Computed values

compound; theory; computed electronic band gap [eV]; measured
cubic aluminum arsenide; HSE06; 2.12; band gap = 2.16 eV